compound, space group, system, method, remark, result, experiment
Hg1 Mg1 Se2, R3m, -, GGA-PBEsol, -, arithmetic mean of the Voigt and Reuss shear moduli 14.32 GPa; Young's modulus E in the Hill approximation 39.14 GPa; C11 75.51 GPa; C12 41.20 GPa; C13 33.88 GPa, -
rock-salt TiN, Fm-3m, at 3 GPa, GFN1-xTB (tight binding), -, volume per atom 9.0 Å³ per atom, TiN (Fm-3m) at ambient pressure: volume = 9.51 Å³/atom (diffraction)
InAl3P2As2, P-4m2, -, r²SCAN, -, volume per atom 22.9 Å³ per atom, -
Al1 Ga1 N2, P4/mmm, under biaxial strain of -1.2% in the (001) plane, PBE+D3, -, energy difference ΔE with respect to the unstrained lattice 3.546 meV atom⁻¹; mean in-plane normal stress in the tension-positive convention -5.332 GPa, -
Cd1 Pb2 S2 Se1, I4/mmm, -, GGA-PBEsol, -, volume per atom 24.5 Å³ per atom, -
Cu2 Pt1 Rh1, P4mm, -, GGA-PBEsol, -, Debye temperature from elastic constants 350.7 K, -
fluorite-type SrCl2, Fm-3m, -, HSE, -, calculated E_g (direct) 6.991 eV, band gap = 7.5 eV (Cl K and L2)
Ag1 Al3, Pm-3m, -, GGA-PBEsol, -, lattice parameter a 4.034 Å; mass density 4.776 g/cm^3; mean distance to the closest neighbouring atom 2.852 Å, -
B3N2As, I-4m2, +0.8% biaxial strain in the (001) plane, GGA-PBEsol, -, lattice parameter a 2.853 Å; c-axis lattice parameter 12.08 Å; mass density 4.572 g/cm^3; mean distance to the closest neighbouring atom 1.706 Å; shortest bond length from As to its first coordination sphere 1.954 Å; longest As bond length in the first coordination shell 1.954 Å, -
L12 ScGa3, -, under biaxial strain of -2.25% in the (111) plane, GGA-PBEsol, doubtful, ⟨v_F⟩ 6.083 10⁵ m/s, -
Sr2ZnN2, I4/mmm, -, PET-MAD-S 1.6 (machine-learned potential), -, ΔE_f -0.76 eV atom⁻¹, -
wurtzite MgTe, -, -, PET-OMAD-S (machine-learned potential), -, arithmetic mean of the Voigt and Reuss shear moduli 11.44 GPa; Young's modulus E in the Hill approximation 31.06 GPa; C11 52.37 GPa; C12 30.93 GPa; C13 25.38 GPa; C33 59.15 GPa, -
S1 Te1 Zn2, R3m, -1% strain applied along the [0001] axis, GGA-PBEsol, -, volume per atom 23.3 Å³ per atom, -
C2 Si1 Zr1, P3m1, +2.4% strain applied along the [11-20] axis, r²SCAN, -, average transverse strain -0.718 %, -
L12 TiPd3, -, with the lattice vectors of TiZn3, r²SCAN, -, lowest q = 0 optical phonon frequency ν_opt (minus sign if imaginary) 142.5 1/cm, -
Al3 P2 Sb1, Imm2, -, GGA-PBEsol, -, lowest q = 0 optical phonon frequency ν_opt (minus sign if imaginary) 80.94 1/cm; lattice thermal conductivity (κ_xx + κ_yy + κ_zz)/3 at 300 K 27.79 W/(m K); average κ_L at 300 K (isotopically pure) 28.08 W/(m K), -
fluorite CdF2, -, under 9 GPa, PBE0@PBE, -, calculated E_g (direct) 6.608 eV, CdF2 (Fm-3m) at ambient pressure: smallest direct gap = 8.7 eV
Mg1 O1, Fm-3m, -, revPBE, -, calculated E_gap 4.32 eV, band gap = 7.8 eV (direct)
NaCl-type SrS, -, under 6 GPa, GW (G₀W₀@PBE), -, calculated E_g (direct) 4.091 eV, "SrS (NaCl type, Fm-3m) at ambient pressure: smallest direct gap = 4.83 eV (single crystal, 2 K, direct gap at X point)"
Mo1 Ta1, P4/mmm, 3/3 SL, WC, -, "near-Fermi-level density of states (DOS, window half-width ≈ 0.4 eV) 0.656 states/eV per atom", -
Cd1 S2 Te1 Zn2, P3m1, -, GGA-PBEsol, doubtful: the gap is so narrow that the bands may be inverted, effective mass of electrons 0.09 m₀, -
L10 AuCu, P4/mmm, +0.5% biaxial strain in the (001) plane, r²SCAN, -, "near-Fermi-level density of states (DOS, window half-width ≈ 0.2 eV) 0.290 states/eV per atom; ⟨v_F⟩ 11.87 10⁵ m/s; Drude ħω_p (rms average over x, y and z) 8.847 eV; in-plane Drude plasma frequency 8.959 eV; ħω_p,c 8.619 eV; (ρλ)_avg over directions 7.837 10⁻¹⁶ Ω m²", -
Sr1 Zn5, P6/mmm, -, LDA (VWN), -, "near-Fermi-level density of states (DOS, window half-width ≈ 0.2 eV) 0.399 states/eV per atom", -
Cd1 S1 Se1 Zn1, P3m1, -, PET-OMAD-S (machine-learned potential), without LO-TO splitting, highest phonon wavenumber at q = 0 (without LO–TO splitting) 275 1/cm, -
Ru1 Zr1, Pm-3m, with the lattice vectors of TiRu, MS2, -, "near-Fermi-level density of states (DOS, window half-width ≈ 0.2 eV) 0.271 states/eV per atom; ⟨v_F⟩ 9.443 10⁵ m/s", -
alpha-WC, -, under 7.5 GPa, RPBE, -, "near-Fermi-level density of states (DOS, window half-width ≈ 0.2 eV) 0.142 states/eV per atom; Drude ħω_p (rms average over x, y and z) 3.135 eV; in-plane Drude plasma frequency 3.129 eV; ħω_p,c 3.146 eV; (ρλ)_avg over directions 26.98 10⁻¹⁶ Ω m²; basal-plane resistivity scaling figure of merit (ρ_0λ) 25.95 10⁻¹⁶ Ω m²", -
NaMg2, Cmcm, -, r²SCAN, -, volume per atom 25.6 Å³ per atom, -
L12 ScAl3, -, under biaxial strain of +1.6% in the (111) plane, GGA-PBEsol, -, basal-plane resistivity scaling figure of merit (ρ_0λ) 12.67 10⁻¹⁶ Ω m²; (ρλ)_c 13.03 10⁻¹⁶ Ω m²; energy difference ΔE with respect to the unstrained lattice 5.329 meV atom⁻¹; mean in-plane normal stress in the tension-positive convention 3.094 GPa, -
cubic Na3SbSe4, -, under biaxial strain of +0.5% in the (001) plane, rSCAN, -, calculated E_gap 1.39 eV, -
Al2 S1 Se1, R3m, -, PET-OMAD-S+D3(BJ) (machine-learned potential), -, lowest q = 0 optical phonon frequency ν_opt (minus sign if imaginary) 70.54 1/cm; lattice thermal conductivity (κ_xx + κ_yy + κ_zz)/3 at 300 K 14.10 W/(m K); lattice thermal conductivity perpendicular to the c axis at 300 K 19.82 W/(m K); lattice thermal conductivity in the c direction at 300 K 2.654 W/(m K); average κ_L at 300 K (isotopically pure) 14.74 W/(m K), -
Si-I, -, -, PW91, -, calculated E_g (direct) 2.576 eV, smallest direct gap = 3.3 eV (approximate direct optical transition threshold)
MgAl2O4 spinel, Fd-3m, -, GGA-PBEsol, without LO-TO splitting, highest phonon wavenumber at q = 0 (without LO–TO splitting) 747 1/cm, "highest zone-centre phonon = 768 cm⁻¹ (cubic spinel, single crystal, confocal Raman)"